## orthorhombic Nb4CN3 in No. 35, hydrogen substituting for carbon (H_C), 1 in 4
LDA results
remark: doubtful: the average over energy may be far from the value at the Fermi level itself, and can even change the other way
density of states N(E) averaged over approximately E_F ± 0.4 eV: 0.327 states/eV per atom

## rhombohedral Zr4WC5 in No. 166
PBEsol results
density of states N(E) averaged over approximately E_F ± 0.4 eV: 0.241 states/eV per atom

## Fe2AsI, sheet
PBE results
density of states N(E) averaged over approximately E_F ± 0.4 eV: 0.738 states/eV per atom
spin polarization near the Fermi level: -9.40 %
highest spin magnetic moment among all atomic sites: 2.489 μB

## (110)-oriented NaCl-type SnTe surface, 13.6 Å film
PBE results
surface energy per unit area: 0.21 J/m2

## In2Al3Sb5 in R3m, (11-20) surface, 4.5 Å film
PBE results
ionization potential: 5.01 eV

## (100)-oriented t-HfO2 surface, 8.9 Å film
MACE-MPA-0+D3(BJ) (machine-learned potential) results
surface energy per unit area: 1.79 J/m2

## (010)-oriented orthorhombic Li2RuSb2 surface in No. 63, 21.0 Å film
PBEsol results
density of states N(E) averaged over approximately E_F ± 0.2 eV: 0.424 states/eV per atom

## Mg3ZnO4 in R-3m, (11-20) surface, 4.5 Å film
PBEsol results
surface energy per unit area: 2.23 J/m2

## hexagonal ordered W0.25Mo0.75N in No. 187, sulfur substituting for nitrogen (S_N) (next to 3 Mo and 3 W), 25% S
PBE results
density of states N(E) averaged over approximately E_F ± 0.4 eV: 0.556 states/eV per atom

## costibite (CoSbS), (100)-oriented surface, 9.0 Å film
r2SCAN results
remark: doubtful: it includes the strain energy of another functional's geometry
surface energy per unit area: 1.26 J/m2

## 1T'-TaTe2 in C2/m, sheet, 2 layers
r²SCAN+D3(BJ) results
remark: doubtful
density of states N(E) averaged over approximately E_F ± 0.2 eV: 0.312 states/eV per atom

## TaWMo2Se8 in Pmm2, neutral Ta-on-Mo antisite (site 2 of 2), 24-atom cell
r²SCAN+rVV10 results
remark: doubtful
density of states N(E) averaged over approximately E_F ± 0.4 eV: 0.382 states/eV per atom

## ZrO2 in P42/nmc, (100) surface, 9.1 Å film
PBE results
ionization potential: 5.07 eV

## hexagonal TaMoC2 in No. 187, oxygen substituting for carbon (O_C), 1 in 24
PBE results
density of states N(E) averaged over approximately E_F ± 0.4 eV: 0.460 states/eV per atom

## Al, neutral single vacancy (V_Al), 27-atom cell
PBE results
mean outward relaxation of the nearest neighbours around the defect: -0.035 Å
greatest distance moved by any host atom: 0.035 Å

## rhombohedral Ti5C2N3 in No. 166
GFN1-xTB (tight binding) results
single-crystal elastic constant C44: 111.4 GPa
Poisson's ratio (Voigt–Reuss–Hill average): 0.298
experiment: Ti5C2N3 (alloy, Fm-3m): Poisson's ratio 0.212 (298 K, sound velocity)

## Pd2Ni3 in Immm, (001) surface, 20.3 Å film
PBEsol results
total magnetic moment per atom: 0.56 μB per atom

## rhombohedral CrFeO3 in No. 148, platinum substituting for chromium (Pt_Cr), 1 in 8
PBEsol results
lattice parameter along the a axis: 4.982 Å
lattice constant c: 13.61 Å
mean dopant-site bond length (CN = 6): 2.021 Å
ΔV_atom/V_atom: 1.644 %

## InGaSSe, sheet
PET-MAD-S 1.6 (machine-learned potential) results
average in-plane Young's modulus of the sheet: 63.90 N/m

## monoclinic Ga2AlAs3 in No. 4, neutral gallium vacancy (V_Ga) (site 1 of 2), 24-atom cell, from the pure elements
r²SCAN+D4 results
remark: doubtful: it includes the strain energy of another functional's geometry
formation energy E_f: 3.82 eV

## orthorhombic PdPtGeSi in No. 31
PBEsol results
density of states N(E) averaged over approximately E_F ± 0.2 eV: 0.254 states/eV per atom

## In2AlP3 in P-3m1
CHGNet 0.3.0 (machine-learned potential) results
volume: 19.9 A^3/atom

## wurtzite BP in P63mc, Se substituting for P, 1 in 18
PBE results
computed widest DOS gap near the Fermi level E_F: 1.069 eV
computed energy gap between occupied and unoccupied states: 0.000 eV
experiment: undoped BP (F-43m): band gap 2.0 eV (298 K)

## (001)-oriented Ge surface, 7.1 Å film, hydrogen-capped
PBE results
ionization potential: 4.93 eV

## Ni in Fm-3m, (111) surface, 6.0 Å film
PBEsol results
average distance from each atom to its closest neighbor: 2.424 Å
separation of the film's two opposite outermost atomic planes: 3.940 Å
shortest interatomic distance: 2.424 Å

## WMoS2Se2 in P3m1, Fe substituting for Mo, 1 in 4
MACE-MPA-0+D3(BJ) (machine-learned potential) results
ΔE_sub: 2.07 eV

## GdFeO3-type LaTiO3
PBEsol results
enthalpy of formation: -3.34 eV/atom

## (11-20)-oriented rhombohedral Bi surface in No. 166, 11.3 Å film
MACE-MPA-0 (machine-learned potential) results
surface energy per unit area: 0.32 J/m2
experiment: Bi (phase not stated): mean surface energy 0.55 J/m² (523 K)

## rhombohedral TiMn2B6 in No. 166
PBE results
computed band gap: 0.00 eV

## NaCu3TiSe4 in P-43m, Cd substituting for Na, 1 in 4
PBE results
lattice parameter along the a axis: 5.919 Å
mean dopant-site bond length (CN = 4): 2.712 Å
ΔV_atom/V_atom: 0.103 %

## Ba2CoO4 in Pnma, neutral O vacancy (3-fold site), 28-atom cell
r2SCAN results
remark: not the ground state
total magnetic moment per cell: 18 μB
highest spin magnetic moment among all atomic sites: 2.852 μB

## GaTe, sheet
HSEsol results
E_vac − E_CBM: 3.62 eV